BEEF-vdW run on tetragonal intermetallic W2IrCo [P4/mmm], point defect Cu_Co, on 1 of 8 sublattice sites finished: D(E) averaged from about 0.4 eV below to about 0.4 eV above EF = 0.590 states/eV per atom
r²SCAN run on cubic niobium silicide NbSi [P213], (001) slab, 10.0 Å thick film finished: vacuum work function = 4.0 eV
SevenNet-0 (machine-learned potential) run on tetragonal ZnPd7Sb2As2 [I4/mmm] finished: lowest Γ-point phonon frequency excluding acoustic modes (imaginary reported as negative) = -25.88 cm⁻¹
AM05 run on rhombohedral intermetallic MgHfSn2 [R-3m], (11-20) slab, 8.3 Å thick film finished: vacuum work function = 3.5 eV
PET-OMat-S (machine-learned potential) run on tetragonal Al3ScAs4S16 [I-4] (remark: doubtful: the cell is unstable against strain in DFT) finished: elastic constant C44 = 13.82 GPa, Hill-averaged Poisson ratio = 0.266, isotropic aggregate VP = 3.389 km/s, aggregate shear-wave velocity VS = 1.913 km/s, Debye temperature from elastic wave velocities = 213.4 K
LDA run on trigonal Ba3As2O2Se6 [P-3m1] (remark: doubtful: it includes the strain energy of another functional's geometry) finished: ΔHf = -1.3 eV/atom
HSE06 run on trigonal Zr4Mg2CN [P-3m1], neutral point defect Mg_i, 32-site supercell, all Δμ = 0 relative to the elemental phases (remark: doubtful: it includes the strain energy of another functional's geometry) finished: defect formation enthalpy ΔHf = 1.3 eV
revM11 run on chalcostibite copper antimony disulfide finished: calculated largest gap near EF = 6.406 eV, calculated E_LUMO − E_HOMO = 6.406 eV; vs expt.: band gap = 1.4 eV (powder, diffuse reflectance)
r²SCAN run on tetragonal lithium magnesium bismuth arsenide Li2Mg2BiAs [P-4m2] finished: Hill-averaged shear modulus GH = 31.59 GPa, VRH-averaged elastic modulus E = 75.62 GPa, mixing enthalpy with respect to F-43m LiMgAs and F-43m LiMgBi = 31.80 meV atom⁻¹, Hill-averaged Poisson ratio = 0.197, isotropic aggregate VP = 4.451 km/s, aggregate shear-wave velocity VS = 2.735 km/s
r2SCAN+rVV10 run on monoclinic ZrSi2O6 [C2/c], (001) slab, 5.1 Å thick film finished: surface energy = 1.8 J/m2
r2SCAN+D3(BJ) run on monoclinic Sn2NbS4Se2 [C2/m], neutral point defect Vac_S (next to 3 Sn), periodic cell with 27 atoms finished: D(E) averaged from about 0.4 eV below to about 0.4 eV above EF = 0.253 states/eV per atom
HSE06 run on tetragonal ordered IrIn0.5Ga0.5 [P4/mmm], (110) slab, 6.3 Å thick film finished: D(E) averaged from about 0.2 eV below to about 0.2 eV above EF = 0.511 states/eV per atom